DFT results

- Sc3ZrC3 (space group #38): r2SCAN+rVV10 theoretical density 4.19 g cm⁻³, decomposition energy (negative if stable) 54 meV/atom, atomisation energy per atom 6.67 eV/atom, D(E_F) 0.21 per eV per atom
- SnTa2Se4 (space group #166): anisotropic Eliashberg theory in PBEsol T_c (aniso. Eliashberg) 7.3 K
- SrAlSi3 (space group #107): DFT (PBEsol) shear modulus 23 GPa, Young's modulus 62 GPa
- PbZn2PI3 (space group #6): r2SCAN+rVV10 mean atomic volume 33.1 Å^3/atom
- Zr4NbZn3 (space group Im-3m): DFT (PBEsol) mean linear thermal expansion coefficient at 300 K (full QHA, PBEsol) 10.1 ppm/K, proportion of the expansion from γ > 0 modes offset by γ < 0 modes at 300 K in PBEsol 0.0 %
- Hg2GeS4 (space group #111): r2SCAN meta-GGA E_f -0.28 eV/atom
- ScPtAs (space group #216): HSE06 hybrid DFT calculated E_g 0.00 eV
- CsRbNa2(O2)2 (space group P-3m1): HSE06 hybrid DFT calculated direct gap E_g^dir 3.23 eV
- half-Heusler MgAuSn: linear response in r2SCAN electron-phonon coupling parameter λ_el-ph 0.31
- Th4Be3C5 (space group #25): r2SCAN, from the optical spectrum ħω_p (Drude) 3.11 eV
- LiMgCl3 (space group R-3): r2SCAN+rVV10 E_f -2.18 eV/atom
- antiperovskite Li3HSe: G0W0@r2SCAN calculated smallest vertical QP gap minus fundamental QP gap (G₀W₀ without e–h interaction) 0.56 eV
- HgIn2Se4 (space group #7): HSE06 hybrid DFT calculated E_g 1.48 eV [expt.: HgIn2Se4 (I-4): band gap 1.45 eV]
- Rb6Hg3Ge4O12 (space group P1): r2SCAN meta-GGA E_f -1.58 eV/atom
- KCa4Ta3S12 (space group I-42d): an independent-particle absorption spectrum (r2SCAN, shifted to HSE06's gap) birefringence at 589 nm 0.063, optical constant n at 589 nm 2.35, calculated absorption onset relative to the band gap 0.05 eV
- In4Sn (space group #87): DFT (PBEsol) theoretical density 7.44 g cm⁻³, D(E_F) 0.46 per eV per atom